Benchmark for CsHoZnSe3 (Cmcm)

Density. In the lab it is 5.604 g/cm³ (orthorhombic, 153 K, calculated from lattice parameters). Calculations give 5.67 g/cm³ with r²SCAN+rVV10 and 5.43 g/cm³ with hybrid DFT (HSE06).

Volume. Experiment gives 29.64 Å³/atom (153 K, diffraction). Calculations give 29.27 Å³/atom with r²SCAN+rVV10 and 30.6 Å³/atom with hybrid DFT (HSE06).